| formula | symmetry | system | theory | remark | result | experiment |
|---|---|---|---|---|---|---|
| orthorhombic germanium(II) selenide | - | isolated sheet, number of layers: 1 | HSE06@PBE | - | calculated minimum direct band gap 1.606 eV | GeSe (Pnma): smallest direct gap 1.52 eV (nanostructure, 4 layers, diffuse reflectance) |
| Mg2CdZn2Te5 | Imm2 | (010) surface, 4.4 Å film | DFT-LDA | - | ionization potential (IP) 5.78 eV | - |
| Nb<sub>2</sub>W<sub>3</sub>S<sub>5</sub>Se<sub>5</sub> | Cm, No. 8 | isolated sheet, number of layers: 1 | r2SCAN meta-GGA | doubtful: it includes the strain energy of another functional's geometry | cleaving energy 0.00 J/m^2 | - |
| ilmenite-type lithium metaniobate (0001) | - | 9.5 Å slab | PBE+D2 | - | ionization potential (IP) 6.74 eV | - |
| BiSbSeTe<sub>2</sub> | R3m, No. 160 | isolated sheet, 2-layer stack | PBEsol+D3 | doubtful | ionization potential (IP) 4.63 eV | - |
| Ge2PbC3 | - | sheet, under +1.2% of biaxial strain in its plane | GGA-PBEsol | - | cell length a 3.006 Å; separation of the outermost nuclei along the surface normal 7.586 Å | - |
| calcium carbonate | Pnma, No. 62 | - | mBJ | - | effective mass of electrons 1.25 m0 | - |
| AlInSc<sub>3</sub>N<sub>5</sub> | Imm2, No. 44 | - | optB88-vdW | doubtful: it includes the strain energy of another functional's geometry | E<sub>form</sub> -1.54 eV atom⁻¹ | - |
| TaTi<sub>3</sub>Si<sub>4</sub> | Pmmm, No. 47 | silicon-site antimony (site 1 of 2), 1/16 substitution | RPBE | - | density of states within about 0.4 eV of the Fermi energy 0.587 states/eV per atom | - |
| Si<sub>4</sub>CGe<sub>3</sub> | Amm2, No. 38 | neutral germanium vacancy (site 2 of 2), 32-atom host supercell, chemical potentials taken from the elemental phases | GGA-PBEsol | doubtful | E<sub>f</sub> 0.55 eV | - |
| CrSi | P213 | (001) surface, 4.5 Å film | r2SCAN meta-GGA | doubtful | work function φ 4.65 eV | CrSi (P213): work function 3.47 eV (298 K) |
| Ti<sub>3</sub>CN<sub>2</sub> | P-3m1, No. 164 | - | DFT-LDA | doubtful: it includes the strain energy of another functional's geometry | E<sub>form</sub> -1.96 eV atom⁻¹ | - |
| MgSn2O5 | Cmcm | (001) surface, 15.3 Å film | MACE-MPA-0 (machine-learned potential) | - | E<sub>surf</sub> 1.55 J/m^2 | - |
| BiSbTe3 | P2/m | - | PET-OMat-S+D3(BJ) (machine-learned potential) | - | formation energy referenced to the R-3m phases of Bi<sub>2</sub>Te<sub>3</sub> and Sb<sub>2</sub>Te<sub>3</sub> 1.011 meV atom⁻¹ | - |
| HfSiC<sub>2</sub> (11-20) | P6<sub>3</sub>mc, No. 186 | 5.0 Å slab | PET-MAD-S 1.6 (machine-learned potential) | - | E<sub>surf</sub> 1.83 J/m^2 | - |
| zinc-blende gallium monophosphide | F-43m, No. 216 | gallium-site lead, 1/16 substitution | r2SCAN meta-GGA | - | calculated widest band gap in the vicinity of the Fermi level 0.826 eV; calculated gap between the highest occupied and lowest unoccupied levels 0.000 eV | undoped GaP (F-43m): band gap 2.26 eV (approximate) |
| CuRu3 | Pm-3m | - | DFT-LDA | - | net spin moment 0.22 Bohr magnetons per atom | - |
| CaIn<sub>2</sub> (11-20) | P6<sub>3</sub>/mmc, No. 194 | 4.9 Å slab | r2SCAN meta-GGA | doubtful: it includes the strain energy of another functional's geometry | E<sub>surf</sub> 0.84 J/m^2 | - |
| elemental selenium | P3<sub>1</sub>21, No. 152 | neutral interstitial hydrogen, referenced to the elemental phases, 27 atoms per supercell, biaxial ε<sub>∥</sub> = -1% in (0001) | GGA-PBEsol | doubtful | E<sub>f</sub> 0.70 eV | - |
| ordered Sn<sub>0.25</sub>Si<sub>0.25</sub>Ge<sub>0.5</sub> (10-10) | P6<sub>3</sub>mc, No. 186 | H-passivated thin film, t = 7.1 Å | GGA-PBEsol | - | ionization potential (IP) 4.49 eV | - |
| LaFe<sub>2</sub>P<sub>2</sub> | - | slab model of the (101) surface, around 7 Å in thickness, indices relative to the ordered structure's axes, outermost P exchanged for N | GGA-PBEsol | - | density of states within about 0.2 eV of the Fermi energy 0.909 states/eV per atom; spin polarization near E<sub>F</sub> -8.27 %; largest on-site spin moment 0.655 μB | - |
| Ga2BAl3N6 | P31m | - | GGA-PBE | - | calculated energy gap 3.23 eV | - |
| YScAl<sub>4</sub>N<sub>6</sub> | Cm, No. 8 | nitrogen-site germanium (site 2 of 4), 1/18 substitution | RPBE | - | calculated widest band gap in the vicinity of the Fermi level 1.094 eV; calculated gap between the highest occupied and lowest unoccupied levels 0.374 eV | - |
| InLiO (110) | P4/mmm, No. 123 | 8.3 Å slab | DFT-LDA | - | density of states within about 0.2 eV of the Fermi energy 0.151 states/eV per atom | - |